crystal & space group & system & theory & result & experimental value \\
\hline
rhombohedral β-CuCNS & - & - & evGW0@r2SCAN & calculated direct gap E$_{g}$,dir 3.594 eV & CuCNS (rhombohedral beta-CuCNS, R3m): smallest direct gap = 3.84 eV (film, UV-vis absorption) \\
MgPb$_{2}$SSe$_{2}$ & P-3m1 & - & DFT-PBEsol & calculated direct gap E$_{g}$,dir 0.467 eV & - \\
BeZn$_{3}$S$_{4}$ & P-43m & - & HISS & calculated direct gap E$_{g}$,dir 4.593 eV & - \\
AgCuZnSiSe$_{4}$ & I-4 & - & DFT-HSE06 & calculated direct gap E$_{g}$,dir 1.441 eV & - \\
ordered Hf$_{0.5}$Zr$_{0.5}$CoAs & P-4m2 & - & BEEF-vdW & calculated direct gap E$_{g}$,dir 1.388 eV & - \\
ordered PbHf$_{0.5}$Zr$_{0.5}$O$_{3}$ & P1 & under 1.5 GPa & HLE16 & calculated direct gap E$_{g}$,dir 4.037 eV & - \\
ordered K$_{0.5}$Na$_{0.5}$InBr$_{2}$ & P2/m & - & DD-PBE0 & calculated direct gap E$_{g}$,dir 3.964 eV & - \\
ZrSi$_{2}$C$_{3}$ & Imm2 & uniaxial [010] strain of +3% & DFT-HSE06 & calculated direct gap E$_{g}$,dir 1.010 eV; E(ε) − E(0) 6.731 meV per atom; stress along the uniaxial loading direction (positive for tension) 5.900 GPa & - \\